First-principles data

DFT-r2SCAN gives Rb3TbF6 (P21/c) (remark: without LO-TO splitting) a highest phonon wavenumber at q = 0 (without LO–TO splitting) of 467 cm^-1. r2SCAN+rVV10 gives tetragonal Sr<sub>4</sub>As<sub>2</sub>O (I4/mmm) (remark: without LO-TO splitting) a highest phonon wavenumber at q = 0 (without LO–TO splitting) of 367 cm^-1. r2SCAN+rVV10 predicts that orthorhombic Ag<sub>2</sub>GeS<sub>3</sub> (Cmc2<sub>1</sub>) (remark: without LO-TO splitting) has a highest phonon wavenumber at q = 0 (without LO–TO splitting) of 422 cm^-1. DFT-r2SCAN predicts that orthorhombic TiNd<sub>2</sub>O<sub>2</sub>Se<sub>3</sub> (Cmcm) (remark: without LO-TO splitting) has a highest phonon wavenumber at q = 0 (without LO–TO splitting) of 597 cm^-1. DFT-r2SCAN gives monoclinic NaCs<sub>2</sub>AsO<sub>4</sub> (P2<sub>1</sub>/m) (remark: without LO-TO splitting) a highest phonon wavenumber at q = 0 (without LO–TO splitting) of 814 cm^-1. DFT-PBEsol predicts that orthorhombic OsSnS (Pmn2<sub>1</sub>) (remark: without LO-TO splitting) has a highest phonon wavenumber at q = 0 (without LO–TO splitting) of 430 cm^-1. DFT-r2SCAN predicts that tetragonal ZrHfO<sub>4</sub> (I-4m2) (remark: without LO-TO splitting) has a highest phonon wavenumber at q = 0 (without LO–TO splitting) of 637 cm^-1. DFT-r2SCAN gives triclinic Ni<sub>2</sub>P<sub>3</sub>S (P-1) (remark: without LO-TO splitting) a highest phonon wavenumber at q = 0 (without LO–TO splitting) of 487 cm^-1. DFT-r2SCAN gives orthorhombic WNbKO<sub>6</sub> (Ima2) (remark: without LO-TO splitting) a highest phonon wavenumber at q = 0 (without LO–TO splitting) of 972 cm^-1. DFT-r2SCAN gives tetragonal ZrOS (P4/nmm) (remark: without LO-TO splitting) a highest phonon wavenumber at q = 0 (without LO–TO splitting) of 571 cm^-1. DFT-r2SCAN gives monoclinic NaLi<sub>3</sub>B<sub>4</sub>F<sub>16</sub> (P2/m) (remark: without LO-TO splitting) a highest phonon wavenumber at q = 0 (without LO–TO splitting) of 1170 cm^-1. DFT-r2SCAN predicts that orthorhombic PdNa<sub>2</sub>Te<sub>2</sub> (Cmc2<sub>1</sub>) (remark: without LO-TO splitting) has a highest phonon wavenumber at q = 0 (without LO–TO splitting) of 196 cm^-1. r2SCAN+rVV10 gives monoclinic AlNa<sub>2</sub>BS<sub>4</sub> (P2/c) (remark: without LO-TO splitting) a highest phonon wavenumber at q = 0 (without LO–TO splitting) of 714 cm^-1. DFT-r2SCAN gives rhombohedral CuAs<sub>2</sub>Cl (R3m) (remark: without LO-TO splitting) a highest phonon wavenumber at q = 0 (without LO–TO splitting) of 329 cm^-1. DFT-r2SCAN predicts that monoclinic PtPdP<sub>4</sub> (P2<sub>1</sub>/c) (remark: without LO-TO splitting) has a highest phonon wavenumber at q = 0 (without LO–TO splitting) of 500 cm^-1. r2SCAN+rVV10 predicts that orthorhombic AuNaSe (Cmme) (remark: without LO-TO splitting) has a highest phonon wavenumber at q = 0 (without LO–TO splitting) of 243 cm^-1. r2SCAN+rVV10 predicts that monoclinic LiAs<sub>4</sub>O<sub>6</sub>Br (C2/m) (remark: without LO-TO splitting) has a highest phonon wavenumber at q = 0 (without LO–TO splitting) of 801 cm^-1. DFT-HSE06 gives monoclinic Li<sub>4</sub>CN<sub>2</sub>F<sub>2</sub> (C2/m) (remark: without LO-TO splitting) a highest phonon wavenumber at q = 0 (without LO–TO splitting) of 2098 cm^-1. DFT-r2SCAN predicts that hexagonal Zn<sub>3</sub>Li<sub>4</sub>Na<sub>3</sub>Cl<sub>13</sub> (P6<sub>3</sub>) (remark: without LO-TO splitting) has a highest phonon wavenumber at q = 0 (without LO–TO splitting) of 429 cm^-1. Measurements on MgGeO3 (Pbca) find a highest zone-centre phonon of 903 cm⁻¹ (powder, micro-Raman spectroscopy). DFT-r2SCAN gives orthorhombic MgGeO<sub>3</sub> (Pbca) (remark: without LO-TO splitting) a highest phonon wavenumber at q = 0 (without LO–TO splitting) of 920 cm^-1. DFT-r2SCAN gives Y3O4Br (R-3m) (remark: without LO-TO splitting) a highest phonon wavenumber at q = 0 (without LO–TO splitting) of 658 cm^-1. r2SCAN+rVV10 gives schiavinatoite (NbBO<sub>4</sub>) (remark: without LO-TO splitting) a highest phonon wavenumber at q = 0 (without LO–TO splitting) of 993 cm^-1. DFT-HSE06 predicts that cubic Fr<sub>2</sub>SiF<sub>6</sub> (Fm-3m) (remark: without LO-TO splitting) has a highest phonon wavenumber at q = 0 (without LO–TO splitting) of 720 cm^-1. DFT-r2SCAN gives orthorhombic ZnTb<sub>2</sub>BaO<sub>5</sub> (Pnma) (remark: without LO-TO splitting) a highest phonon wavenumber at q = 0 (without LO–TO splitting) of 601 cm^-1.